r2SCAN+rVV10 run on Sr₂AlSi₂O₆N [P4̄2₁m, #113] finished: E_form = -3.08 eV atom⁻¹
r2SCAN meta-GGA run on double perovskite Sr₂CaIrO₆ finished: maximum magnetic moment on an individual atom = 1.17 μ_B, magnetization = 0.00 T, energy gain of the FM state over the most stable alternative spin configuration = -42 meV per magnetic atom [lab value: ordered moment = 1.33 μB (for Ir, by neutron diffraction)]
the study of a defect (r2SCAN+rVV10, against HSE06's band edges, with one trapped carrier's self-interaction removed) run on La₃Bi₅O₈I₈ [P4mm, #99], Pb atom occupying a Bi lattice site (Pb_Bi) finished: defect formation energy for a midgap Fermi level, minimized over the allowed atomic chemical potentials = 0.66 eV
r2SCAN+rVV10 run on ScInSe₂ [R3̄m, #166] finished: atomic volume = 25.1 Å^3/atom
r2SCAN meta-GGA run on ordered TiGe₁.₅Si₀.₅ [Pmma, #51], (102) slab finished: specific surface energy = 1.25 J/m^2
r2SCAN meta-GGA run on Mn₃Ga₇ [C2/m, #12] finished: ρ = 6.63 g cm⁻³, ΔE vs. competing phases = 148 meV atom⁻¹, cohesive energy = 2.98 eV atom⁻¹, Fermi-level density of states = 0.42 per eV per atom
r2SCANh run on Zn₂V₂O₇ (zinc pyrovanadate) [P1̄, #2], non-spin-polarized finished: E_form = -2.25 eV atom⁻¹
r2SCAN+rVV10, against HSE06's band edges run on Bi₂Te₃ (bismuth telluride) [R3̄m, #166], interstitial H (Hᵢ) (remark: relaxed again to a volume 8% larger than its try's) finished: deepest defect transition level, from the nearer of the VBM and CBM = 0.04 eV, depth of the donor charge transition level from the CBM = 0.04 eV, acceptor level above the VBM = 0.82 eV, defect formation energy of interstitial hydrogen in the +1 charge state for E_F at the top of the valence band = 1.07 eV
r2SCAN meta-GGA run on GeSi₂C₃ [Cmc2₁, #36] finished: modulus of elasticity in shear = 188 GPa, Young modulus = 437 GPa
DFT-LDA run on In₂Ti₄N₃ [R3̄m, #166] finished: atomic volume = 12.5 Å^3/atom
r2SCAN+rVV10 run on LiPtZn₂ [F4̄3m, #216], (111) slab finished: specific surface energy = 1.20 J/m^2
r2SCAN meta-GGA run on Sc₂Sn₃Br₁₂ [P2₁/m, #11] finished: ρ = 3.96 g cm⁻³, ΔE vs. competing phases = 27 meV atom⁻¹, cohesive energy = 3.33 eV atom⁻¹